rMS-RPBEl gives tetragonal PtPd3Fe4 in #139 (spins alternating (001) planes) a D(E) averaged from about 0.4 eV below to about 0.4 eV above E_F of 0.752 states/eV per atom and a max. atomic spin moment m_s of 3.128 μB.

LDA predicts that tetragonal Sr4WSnO8 in #123 (+4.5% uniaxial strain along [100]) has a D(E) averaged from about 0.4 eV below to about 0.4 eV above E_F of 0.243 states/eV per atom.

GGA-PBEsol predicts that orthorhombic Al4ZrGeSe10 in #38 has a D(E) averaged from about 0.4 eV below to about 0.4 eV above E_F of 0.199 states/eV per atom.

HSE06 predicts that trigonal HfZr4Se5Te5 in #156 (+3% uniaxial strain along [1-100]) has a D(E) averaged from about 0.4 eV below to about 0.4 eV above E_F of 0.150 states/eV per atom.

GGA-PBEsol gives orthorhombic HfPd6Al in #65 (Cmmm order) a D(E) averaged from about 0.4 eV below to about 0.4 eV above E_F of 0.499 states/eV per atom and an energy relative to the P4/mmm ordering of 15.07 meV atom⁻¹.

rMGGAC gives cubic MoAl12 in #204 a D(E) averaged from about 0.4 eV below to about 0.4 eV above E_F of 0.286 states/eV per atom.

OFR2 predicts that monoclinic CaMg5AlGa in #15 has a D(E) averaged from about 0.4 eV below to about 0.4 eV above E_F of 0.380 states/eV per atom.

SOGGA gives hcp Co in #194 (spins 90° spiral) a D(E) averaged from about 0.4 eV below to about 0.4 eV above E_F of 1.661 states/eV per atom, a max. atomic spin moment m_s of 1.293 μB and an energy referenced to the solution from a parallel initial spin alignment of 122.1 meV per Co atom. In the lab, Co (P63/mmc) shows an ordered moment of 1.71 μB (powder, for Co).